First-principles data

## barium strontium titanium oxide (Ba<sub>2</sub>SrTi<sub>3</sub>O<sub>9</sub>) in Pm, No. 6, +2.4% biaxial strain in the (001) plane
rigid-ion Morse (force field) results
remark: doubtful
average volume per atom: 13 A^3/atom

## cubic BaTiO3 in Pm-3m, started as Pmmm
rigid-ion Morse (force field) results
average volume per atom: 13 A^3/atom
lab value: volume = 12.89 Å³/atom (diffraction)

## Y<sub>2</sub>O<sub>2</sub>Te (yttrium oxytelluride) in I4/mmm, No. 139, +2% biaxial strain in the (001) plane
CHGNet 0.3.0+D3(BJ) (machine-learned potential) results
average volume per atom: 19 A^3/atom

## Pb3CdS4 in Pmmm
r2SCAN meta-GGA results
average volume per atom: 25 A^3/atom

## tin lead hafnium oxide (SnPbHf<sub>2</sub>O<sub>6</sub>) in Amm2, No. 38
r2SCAN meta-GGA results
average volume per atom: 14 A^3/atom

## argutite (germanium(IV) oxide)
AM05 results
average volume per atom: 10 A^3/atom
lab value: volume = 9.26 Å³/atom (diffraction)

## InGa2Al2N5 in R3m, -0.8% biaxial strain in the (11-20) plane
GGA-PBEsol results
average volume per atom: 12 A^3/atom

## Sn<sub>2</sub>GeTe<sub>3</sub> in P-3m1, No. 164
GGA-PBE results
average volume per atom: 31 A^3/atom

## rubidium cadmium antimonide (RbCdSb) in P4/nmm, No. 129, -1.2% biaxial strain in the (001) plane
PET-OMAD-S+D3(BJ) (machine-learned potential) results
average volume per atom: 30 A^3/atom

## HgZn7SeTe7 in Pm, -1% uniaxial strain along [001]
Stillinger-Weber (force field) results
average volume per atom: 28 A^3/atom

## Mo<sub>2</sub>SSe<sub>3</sub> in P3m1, No. 156
GFN1-xTB (tight binding) results
remark: doubtful: it relaxed to a cell whose proportions differ from the given one's by over 8%
average volume per atom: 20 A^3/atom

## intermetallic RuNi in P4/mmm, No. 123, -1.5% uniaxial strain along [100]
r2SCAN meta-GGA results
average volume per atom: 12 A^3/atom

## hafnium palladium germanide (HfPdGe) in P4/nmm, No. 129
PET-MAD-S 1.6 (machine-learned potential) results
average volume per atom: 18 A^3/atom

## Pb<sub>5</sub>SiC<sub>2</sub> in P3m1, No. 156, -0.75% biaxial strain in the (0001) plane
GGA-PBEsol results
average volume per atom: 22 A^3/atom

## intermetallic MnFe<sub>2</sub>Pd<sub>4</sub>Ni<sub>5</sub> in Pmm2, No. 25, +1.2% biaxial strain in the (100) plane
GGA-PBEsol results
average volume per atom: 12 A^3/atom

## intermetallic GdYAl<sub>4</sub> in F-43m, No. 216
GGA-PBE results
average volume per atom: 20 A^3/atom

## MoTi<sub>3</sub>CN in Imm2, No. 44, -1.5% uniaxial strain along [010]
GGA-PBE results
average volume per atom: 13 A^3/atom

## indium gallium arsenide (InGaAs<sub>2</sub>) in P3m1, No. 156
PBEsol+D3(BJ) results
average volume per atom: 25 A^3/atom

## Hf2Ta3C5 in R-3m, +2% biaxial strain in the (0001) plane
GGA-PBEsol results
average volume per atom: 12 A^3/atom

## diopside (calcium magnesium disilicate) in C2/c, No. 15
SevenNet-0 (machine-learned potential) results
average volume per atom: 11 A^3/atom
lab value: volume = 10.98 Å³/atom (diffraction)

## intermetallic Zr<sub>2</sub>RhAuSn<sub>2</sub> in R3m, No. 160
GGA-PBEsol results
average volume per atom: 21 A^3/atom

## cadmium zinc telluride (CdZnTe<sub>2</sub>) in P3m1, No. 156, +0.75% biaxial strain in the (0001) plane
GGA-PBE results
average volume per atom: 33 A^3/atom

## tin germanide (SnGe) in P6<sub>3</sub>mc, No. 186
GFN1-xTB (tight binding) results
average volume per atom: 28 A^3/atom

## MoV<sub>2</sub>TaCN<sub>3</sub> in P3m1, No. 156, -2.4% biaxial strain in the (0001) plane
MACE-MPA-0 (machine-learned potential) results
average volume per atom: 10 A^3/atom

## iridium nickel silicide (IrNi<sub>3</sub>Si<sub>8</sub>) in Cmmm, No. 65
GGA-PBE results
average volume per atom: 14 A^3/atom

## yttrium tantalum niobium oxide (Y<sub>2</sub>TaNbO<sub>8</sub>) in P2, No. 3
MACE-MPA-0 (machine-learned potential) results
average volume per atom: 13 A^3/atom

## YAl5N6 in R32
GGA-PBE results
average volume per atom: 11 A^3/atom

## intermetallic Sr<sub>2</sub>AgAuBi<sub>2</sub> in P-6m2, No. 187
GGA-PBE results
average volume per atom: 31 A^3/atom

## sodium lithium niobium oxide (NaLiNb<sub>2</sub>O<sub>6</sub>) in R3, No. 146, at 8 GPa
PET-OMAD-S (machine-learned potential) results
average volume per atom: 11 A^3/atom

## NaI (sodium iodide) in Pm-3m, No. 221
DFT-LDA results
average volume per atom: 30 A^3/atom
lab value: NaI (Fm-3m): volume = 33.90 Å³/atom (diffraction)

## hafnium tin titanium oxide (HfSnTi<sub>2</sub>O<sub>8</sub>) in P2, No. 3
r2SCAN meta-GGA results
average volume per atom: 13 A^3/atom

## YTaO<sub>4</sub> (yttrium orthotantalate) in P-4m2, No. 115
DFT-LDA results
average volume per atom: 11 A^3/atom
lab value: YTaO4 (P2/c): volume = 12.22 Å³/atom (diffraction)